Computed values

formula  space group  system  experimental value  theory  remark  result
CdZn₅S₄Se₂  P3m1, #156  +0.8% uniaxial strain along [1-100]  -  DFT (PBE)  -  hole mass (harmonic mean over directions) 0.350 m_e; energy relative to the unstrained cell 0.263 meV/atom; uniaxial stress, positive in tension 0.585 GPa
alpha-PbO  P4/nmm  -  -  DFT-LDA  -  mean electron effective mass 0.32 electron masses
MoSeTe  P-6m2, #187  -4.5% biaxial strain in the (0001) plane, other dimensions held  -  rVV10  -  lowest optical phonon at the zone centre (negative if imaginary) 29.23 cm⁻¹
NaNbOH₃  P-1, #2  at 9 GPa  -  r2SCAN meta-GGA  -  volume 9 Å³ per atom
GaS (gallium sulfide)  P-6m2, #187  on the lattice of GaSe  unstrained GaS (beta polytype, hexagonal, P63/mmc): band gap = 2.59 eV (77 K)  PBE+D3(BJ)  -  calculated band gap 0.8 eV
ZrSnSe4  -  sheet, +0.5% uniaxial strain along a shortest lattice vector  -  WC  -  calculated band gap 0.0 eV
diamond cubic Si  -  -  volume = 20.02 Å³/atom (diffraction)  DFT-LDA  -  volume 20 Å³ per atom
Cs₂CrS₂ (cesium chromium sulfide)  Ibam, #72  -  -  DFT (PBEsol)  -  net magnetic moment 0.8 μB per atom
Sr₂FeTeO₆  Fm-3m, #225  -  -  DFT (PBE)  -  largest spin moment on one atom 3.621 μB
TiCo2Al  P4/mmm  -  -  DFT (PBEsol)  -  density of states within about 0.2 eV of the Fermi level 0.628 states/eV per atom; mean Fermi velocity 2.840 10⁵ m/s; spin polarisation near the Fermi level 22.68 %; shear modulus (Hill average) 95.14 GPa; Young's modulus (Hill average) 244.9 GPa; elastic constant C11 334.0 GPa
CaSrNF  R3m  -0.5% biaxial strain in the (0001) plane  -  DFT (PBEsol)  -  volume 17 Å³ per atom
matlockite PbFCl  -  -  band gap = 5.2 eV (single crystal, reflection spectroscopy)  GW (G₀W₀@PBE)  -  calculated smallest direct gap 4.778 eV
MoO₃ (molybdenum oxide)  Cmcm, #63  +2% biaxial strain in the (010) plane  unstrained MoO3 (Pnma): band gap = 2.8 eV (powder, diffuse reflectance)  rev-vdW-DF2  doubtful: the gap is so narrow that the bands may be crossed or inverted  calculated band gap 0.0 eV
Ni₂AuAg intermetallic  Pmm2, #25  -  -  DFT (PBE)  doubtful: it includes the strain energy of another functional's geometry  formation energy 0.3 eV per atom
ordered GaP₀.₅As₀.₅  P3m1, #156  -  GaP0.5As0.5 (alloy, F-43m): band gap = 2.0 eV (300 K)  WC  -  calculated band gap 0.6 eV
AsF5  P63/mmc  -  -  r2SCAN+D3(BJ)  doubtful  hole mass (harmonic mean over directions) 8.432 m_e
wurtzite CdTe  -  -3% biaxial strain in the (0001) plane  -  Stillinger-Weber (force field)  -  energy relative to the unstrained cell 11.66 meV/atom; mean in-plane stress, positive in tension -1.871 GPa
ordered Ba₀.₅Sr₀.₅Hf₀.₅Ti₀.₅O₃  Pmmm, #47  -  -  HSE03  -  calculated smallest direct gap 3.780 eV
FeCo₂Ni intermetallic  P4/mmm, #123  -  -  EAM (force field)  -  volume 11 Å³ per atom
La₂PbSnO₆ (lanthanum lead tin oxide)  R-3, #148  -  -  SevenNet-0 (machine-learned potential)  -  volume 17 Å³ per atom
ZrTaC₂ (zirconium tantalum carbide)  R-3m, #166  -  -  PW91  -  volume 12 Å³ per atom
MnFe3  C2/m  -  -  DFT (PBE)  doubtful  volume 11 Å³ per atom
ordered Si₀.₁₂₅Ge₀.₈₇₅  P-43m, #215  -  -  HSE06 hybrid DFT  -  calculated band gap 0.7 eV
Cu₂InScO₄ (copper indium scandium oxide)  P-3m1, #164  -0.75% biaxial strain in the (11-20) plane  -  DFT (PBE)  doubtful  hole mass (harmonic mean over directions) 2.430 m_e
rock-salt NbC  Fm-3m, #225  -  -  DFT (PBEsol)  -  density of states within about 0.2 eV of the Fermi level 0.359 states/eV per atom; mean Fermi velocity 8.205 10⁵ m/s
CsCl-type MnHg  Pm-3m  -  ordered moment = 3.7 μB (powder, for Mn, neutron diffraction)  DFT-LDA  -  density of states within about 0.4 eV of the Fermi level 0.662 states/eV per atom; largest spin moment on one atom 3.574 μB
Ca₃AsBiO₇  I4mm, #107  -  -  WC  doubtful: it includes the strain energy of another functional's geometry  formation energy -1.9 eV per atom
ordered Ga₀.₇₅Al₀.₂₅P₀.₇₅As₀.₂₅  Cm, #8  +3% biaxial strain in the (010) plane  -  HSE06@PBE  -  calculated smallest direct gap 1.869 eV
Li₂PtC₂ (lithium platinum carbide)  P-3m1, #164  +1% uniaxial strain along [11-20], other dimensions held  -  RPBE  -  calculated band gap 0.0 eV
MgFeO₂ (magnesium iron oxide)  R-3m, #166  +1% uniaxial strain along [1-100]  -  DFT-LDA  -  net magnetic moment 1.0 μB per atom
YScSi₂O₇  C2, #5  +1.6% biaxial strain in the (100) plane  -  RPBE  -  mean electron effective mass 2.32 electron masses
MgPb₃O₄ (magnesium lead oxide)  I4mm, #107  +2.25% biaxial strain in the (001) plane  -  DFT-LDA  doubtful  hole mass (harmonic mean over directions) 2.720 m_e